A neutral S vacancy (site 2 of 2) in a sheet of As2S3 (30-atom cell) was studied in DFT-HSE06, where its EA equals 3.6 eV. Within DFT-r2SCAN, a (010)-oriented surface of NaNO2 (No. 44) (slab thickness = 10.8 Å) is found to have an EA of 4.3 eV. A two-dimensional structure of Si3H (No. 164) (2 layers thick) was studied in DFT-PBEsol, where its EA equals 3.8 eV. In experiments on Ga2O3 (β), the electron affinity is 4 eV (bulk). Within DFT-PBEsol, a (0001)-oriented surface of corundum-type Ga2O3 (slab thickness = 4.5 Å) is found to have an EA of 3.8 eV. A (10-10)-oriented surface of Li2ZrF6 (No. 162) (slab thickness = 8.6 Å) was studied in DFT-PBEsol, where its EA equals 2.0 eV. Within HSE06@PBE, a two-dimensional structure of WMoSe4 (No. 51) (2 layers thick) is found to have an EA of 3.5 eV. Within DFT-PBE, neutral Cl_Sn in a sheet of CdSnCl6 (supercell of 32 atoms) is found to have an EA of 7.4 eV. Within PBE+D2, a two-dimensional structure of CdI2-type MgBr2 (No. 164) (thickness 1 layer) is found to have an EA of 2.5 eV. A (100)-oriented surface of Zn5S2Se2Te (No. 44) (slab thickness = 6.0 Å) was studied in r2SCAN+D3(BJ), where its EA equals 3.6 eV. A (010)-oriented surface of In3P2Sb (No. 44) (slab thickness = 12.9 Å) was studied in r2SCAN+D3(BJ), where its EA equals 4.0 eV. Within MS2, a (11-20)-oriented surface of BAlAsBi (No. 160) (slab thickness = 3.9 Å) is found to have an EA of 3.8 eV. Measurements on the (110) surface of InSb (F-43m) find an electron affinity of 4.59 eV (single crystal, (110) face, photoelectric threshold minus gap). A (110)-oriented surface of InSb-I (slab thickness = 11.4 Å) was studied in DFT (LDA), where its EA equals 4.2 eV. Experiment gives BaS (cubic, Fm-3m) an electron affinity of 0.84 eV (800 K). A (11-20)-oriented surface of BaS (No. 194) (slab thickness = 6.6 Å) was studied in WC, where its EA equals 2.0 eV. Measurements on LiF (Fm-3m) find an electron affinity of 1 eV (nanostructure, 15 nm nanocrystalline film on Si(001), not epitaxial, (e). Within HSE06@PBE, a (001)-oriented surface of griceite (LiF) (slab thickness = 16.0 Å) is found to have an EA of 0.7 eV. A (100)-oriented surface of BaLiTeF (No. 129) (slab thickness = 8.9 Å) was studied in DFT-PBEsol, where its EA equals 1.9 eV. A (11-20)-oriented surface of SrHfSbBi (No. 160) (slab thickness = 8.5 Å) was studied in DFT-PBEsol, where its EA equals 3.7 eV. In experiments on the (10-10) surface of GaN (P63mc), the electron affinity is 4.06 eV ((10-10) face, scanning tunnelling spectroscopy in vacuum). Within HSE06@PBE, a (10-10)-oriented surface of wurtzite GaN (slab thickness = 5.6 Å) is found to have an EA of 3.6 eV. Within DFT-PBE, a two-dimensional structure of SnPtSSe3 (No. 12) (thickness 1 layer) (remark: doubtful) is found to have an EA of 4.6 eV. A two-dimensional structure of Ga8Se5TeS2 was studied in DFT-r2SCAN (remark: doubtful), where its EA equals 3.6 eV. A (11-20)-oriented surface of InGaAs2 (No. 156) (slab thickness = 8.3 Å) was studied in BLYP, where its EA equals 3.5 eV. A (010)-oriented surface of Mg4SeTe3 (No. 8) (slab thickness = 11.3 Å) was studied in DFT-PBE, where its EA equals 3.4 eV. Measurements on GaSe (phase not stated) find an electron affinity of 3.35 eV. Within DFT-r2SCAN, a two-dimensional structure of beta-GaSe (thickness 1 layer) is found to have an EA of 3.5 eV. Within HSE06@PBE, a (010)-oriented surface of SnGeTe2 (No. 8) (slab thickness = 6.4 Å) is found to have an EA of 4.0 eV. Within DFT-r2SCAN, a (11-20)-oriented surface of PbHgS2 (No. 160) (slab thickness = 6.1 Å) is found to have an EA of 3.9 eV.